DFT results

Ti₄AlC₂As [P6̄m2, hexagonal], Si_Al defect, 1-in-4 replacement / PET-OMAD-S (machine-learned potential) / energy of substitution -0.51 eV
β-Ga₂O₃ [C2/m, monoclinic], V_Ga⁰ defect (6-fold site), supercell size: 30 atoms / DFT (PBEsol) / net spin magnetisation per cell 3 Bohr magnetons / maximum site-projected spin moment 0.487 Bohr magnetons
fluorite-type LuH₂, (111) slab, 14.5 Å thick film / PBE+D3 / work function φ 3.04 eV
InGaAlP₃ [P3m1, trigonal], Alᵢ⁰ defect, supercell size: 24 atoms / DFT (PBEsol) / maximum atomic displacement in the host lattice 2.258 angstrom
WMoSTe₃ [P3m1, trigonal] / rev-vdW-DF2 / calculated widest gap in the density of states around E_F 0.231 eV / calculated ε(lowest unoccupied) − ε(highest occupied) 0.231 eV
AlTaO4 [C2/m], (001) surface, 12.3 Å film / r2SCAN+D3(BJ)-ATM / ionization potential (IP) 7.16 eV
ZrTiSi4 [Pmmn] / PET-OMat-S (machine-learned potential) / ΔH_f -0.59 eV atom⁻¹
Ta2AsP [Imm2] / DFT (PBEsol) / ΔH_f -0.81 eV atom⁻¹
γ-Ni / DFT (PBE) / magnetization M 0.62 μ_B/atom; vs experiment: saturation moment per atom 0.606 μB (fcc, 0 K)
TiGe₂O₆ [C2, monoclinic] / GW (G₀W₀@PBEsol) / calculated band gap 6.34 eV
Mo2S3Se [C2/m] / GLLB-SC / hole effective mass m_h* harmonically averaged over directions 0.796 m_e
Li₂AgPb [F4̄3m, cubic] / DFT (PBEsol) / length of lattice vector a 6.628 angstrom / crystallographic density D_x 7.503 g/cc / average nearest-neighbor distance 2.870 angstrom / minimum atomic pair distance r_min 2.870 angstrom; vs experiment: a = 6.678 Å (Li2EX series)
α-Pt₂Si, (100) slab, 9.9 Å thick film / DFT (PBE) / average nearest-neighbor distance 2.461 angstrom / slab thickness between the outermost nuclei 8.031 angstrom / minimum atomic pair distance r_min 2.428 angstrom
HfSiC₂ [R3m, rhombohedral], (112̄0) slab, 6.6 Å thick film / PBE0@PBE / ionization potential (IP) 4.54 eV
LiScS₂ [P6̄m2, hexagonal] / DFT (PBE) / calculated direct gap E_g,dir 1.041 eV
CdHgBr₄, 2D sheet / HSE06@PBE / calculated band gap 3.26 eV